Computed values

| Crystal | Symmetry | System | Functional | Remark | Result | expt. |
|---|---|---|---|---|---|---|
| Pb2EuI6 | R-3m | - | Boltzmann equation in r2SCAN+rVV10 | without scattering by spins | r²SCAN+rVV10 κl,avg at room temperature 0.674 W/mK | - |
| CdGaSbTe | Pca21 | temperature: 300 | Boltzmann equation in r2SCAN+rVV10 | - | r²SCAN+rVV10 κl,avg at room temperature 4.2 W/mK; κ_lat along the lowest-conductivity axis (T = 300 K, BTE, r²SCAN) 3.99 W/mK; ratio of κL in the most conductive direction to that in the least conductive at room temperature (Boltzmann transport, r²SCAN) 1.15; mean ratio of phonon line width to phonon frequency at room temperature (DFT-BTE, r2SCAN) 1.40 %; proportion of κL due to wave-like phonon tunnelling at room temperature (Boltzmann equation, r2SCAN) 2.00 % | - |
| CuCd2AlTe4 | I-4 | temperature: 300 | Boltzmann equation in r2SCAN+rVV10 | - | r²SCAN+rVV10 κl,avg at room temperature 4.55 W/mK; κ_lat along the lowest-conductivity axis (T = 300 K, BTE, r²SCAN) 4.27 W/mK; ratio of κL in the most conductive direction to that in the least conductive at room temperature (Boltzmann transport, r²SCAN) 1.10; mean ratio of phonon line width to phonon frequency at room temperature (DFT-BTE, r2SCAN) 1.60 %; proportion of κL due to wave-like phonon tunnelling at room temperature (Boltzmann equation, r2SCAN) 2.00 % | - |
| PrGaTe2 | Cmcm | temperature: 300 | Boltzmann equation in r2SCAN+rVV10 | without scattering by electrons; metallic, and in good metals electrons carry most of the heat; the lattice part leaves out scattering by electrons, so may be too high | r²SCAN+rVV10 κl,avg at room temperature 4.27 W/mK; κ_lat along the lowest-conductivity axis (T = 300 K, BTE, r²SCAN) 2.24 W/mK; ratio of κL in the most conductive direction to that in the least conductive at room temperature (Boltzmann transport, r²SCAN) 2.73 | - |
| Hg2BeTe3 | Cc | temperature: 300 | Boltzmann equation in r2SCAN+rVV10 | - | r²SCAN+rVV10 κl,avg at room temperature 0.60 W/mK; κ_lat along the lowest-conductivity axis (T = 300 K, BTE, r²SCAN) 0.58 W/mK; ratio of κL in the most conductive direction to that in the least conductive at room temperature (Boltzmann transport, r²SCAN) 1.27; mean ratio of phonon line width to phonon frequency at room temperature (DFT-BTE, r2SCAN) 5.10 %; proportion of κL due to wave-like phonon tunnelling at room temperature (Boltzmann equation, r2SCAN) 15.00 % | - |
| chalcopyrite CdGeAs2 | I-42d | temperature: 300 | Boltzmann equation in r2SCAN+rVV10 | - | r²SCAN+rVV10 κl,avg at room temperature 7 W/mK; κ_lat along the lowest-conductivity axis (T = 300 K, BTE, r²SCAN) 7.03 W/mK; ratio of κL in the most conductive direction to that in the least conductive at room temperature (Boltzmann transport, r²SCAN) 1.01; mean ratio of phonon line width to phonon frequency at room temperature (DFT-BTE, r2SCAN) 1.30 %; proportion of κL due to wave-like phonon tunnelling at room temperature (Boltzmann equation, r2SCAN) 2.00 % | thermal conductivity = 4.8 W/(m K) (chalcopyrite, 300 K) |
| AgZn2InTe4 | I-4 | temperature: 300 | Boltzmann equation in r2SCAN+rVV10 | - | r²SCAN+rVV10 κl,avg at room temperature 3.7 W/mK; κ_lat along the lowest-conductivity axis (T = 300 K, BTE, r²SCAN) 3.58 W/mK; ratio of κL in the most conductive direction to that in the least conductive at room temperature (Boltzmann transport, r²SCAN) 1.05; mean ratio of phonon line width to phonon frequency at room temperature (DFT-BTE, r2SCAN) 1.74 %; proportion of κL due to wave-like phonon tunnelling at room temperature (Boltzmann equation, r2SCAN) 2.35 % | - |
| Cu3GaTe4 | I-42m | temperature: 300 | Boltzmann equation in r2SCAN+rVV10 | without scattering by electrons; metallic, and in good metals electrons carry most of the heat; the lattice part leaves out scattering by electrons, so may be too high | r²SCAN+rVV10 κl,avg at room temperature 12.64 W/mK; κ_lat along the lowest-conductivity axis (T = 300 K, BTE, r²SCAN) 12.34 W/mK; ratio of κL in the most conductive direction to that in the least conductive at room temperature (Boltzmann transport, r²SCAN) 1.04 | - |
| Zn3BeTe4 | I-42m | temperature: 300 | Boltzmann equation in r2SCAN+rVV10 | - | r²SCAN+rVV10 κl,avg at room temperature 15.83 W/mK; κ_lat along the lowest-conductivity axis (T = 300 K, BTE, r²SCAN) 15.14 W/mK; ratio of κL in the most conductive direction to that in the least conductive at room temperature (Boltzmann transport, r²SCAN) 1.07; mean ratio of phonon line width to phonon frequency at room temperature (DFT-BTE, r2SCAN) 0.70 %; proportion of κL due to wave-like phonon tunnelling at room temperature (Boltzmann equation, r2SCAN) 1.00 % | - |
| ZnTe | F-43m | temperature: 300 | Boltzmann equation in r2SCAN+rVV10 | - | r²SCAN+rVV10 κl,avg at room temperature 20.58 W/mK; κ_lat along the lowest-conductivity axis (T = 300 K, BTE, r²SCAN) 20.58 W/mK; ratio of κL in the most conductive direction to that in the least conductive at room temperature (Boltzmann transport, r²SCAN) 1.00; mean ratio of phonon line width to phonon frequency at room temperature (DFT-BTE, r2SCAN) 1.07 %; proportion of κL due to wave-like phonon tunnelling at room temperature (Boltzmann equation, r2SCAN) 0.71 % | thermal conductivity = 18 W/(m K) (300 K) |